First-principles data

## CuGaAsBr [I212121]
PET-MAD-S 1.6 (machine-learned potential) results
volume: 24 A^3/atom

## yttrium lutetium scandium oxide YLuSc2O6 [P-6m2]
r2SCAN0 results
calculated smallest valence-to-conduction band gap at the same k-point: 5.947 eV

## CuGaO2 [R3m], +3% biaxial strain in the (0001) plane, other dimensions held
DFT-PBEsol results
⟨d_NN⟩: 1.929 angstrom
shortest bond length from Cu to its first coordination sphere: 1.984 angstrom
largest Cu–ligand distance in the first coordination shell: 1.984 angstrom

## RbCl [Pm-3m]
SevenNet-l3i5 (machine-learned potential) results
remark: without LO-TO splitting
highest phonon wavenumber at q = 0 (without LO–TO splitting): 86 cm-1
experimental value: RbCl (Fm-3m): highest zone-centre phonon = 118 cm⁻¹ (film, far-infrared transmission)

## GeSi9 [R3m], -0.8% uniaxial strain along [0001]
DFT-PBEsol results
a-axis lattice constant: 3.865 angstrom
c: 46.85 angstrom
crystallographic density D_x: 2.675 g cm⁻³
⟨d_NN⟩: 2.347 angstrom
shortest bond length from Ge to its first coordination sphere: 2.374 angstrom
largest Ge–ligand distance in the first coordination shell: 2.389 angstrom

## NaLiI6O16 [P-4], -0.8% biaxial strain in the (100) plane
DFT-PBE results
remark: doubtful: the cells may differ in a second way, such as a distortion that only some of them made, so their differences needn't come from the stated change
effective mass of electrons: 1.32 m₀

## barium calcium arsenide Ba2CaAs2 [Cmc21], +3.6% biaxial strain in the (001) plane
DFT-PBEsol results
largest Ca–ligand distance in the first coordination shell: 3.055 angstrom
out-of-plane strain normal to (001): -4.153 %

## hafnium zirconium niobium nitride HfZrNb4N6 [C2/m]
DFT (LDA) results
electronic density of states near the Fermi level (within about 0.4 eV): 0.346 states/eV per atom

## barium strontium titanium oxide Ba2SrTi3O9 [Cmm2], -3.6% biaxial strain in the (010) plane
rigid-ion Morse (force field) results
remark: doubtful
strain energy: 38.33 meV/atom
average in-plane stress (tensile positive): -14.31 GPa

## calcium lead hafnium oxide Ca2PbHfO6 [I4/m]
DFT-PBE results
remark: doubtful
m_h* (harmonic average over directions): 5.090 m₀

## yttrium niobium oxide YNbO4 [P21]
DFT-PBE results
m_h* (harmonic average over directions): 1.971 m₀

## kesterite-type Cu2ZnGeSe4
PET-OMat-S+D3(BJ) (machine-learned potential) results
lowest zone-center optical phonon frequency (negative if imaginary): 53.77 cm-1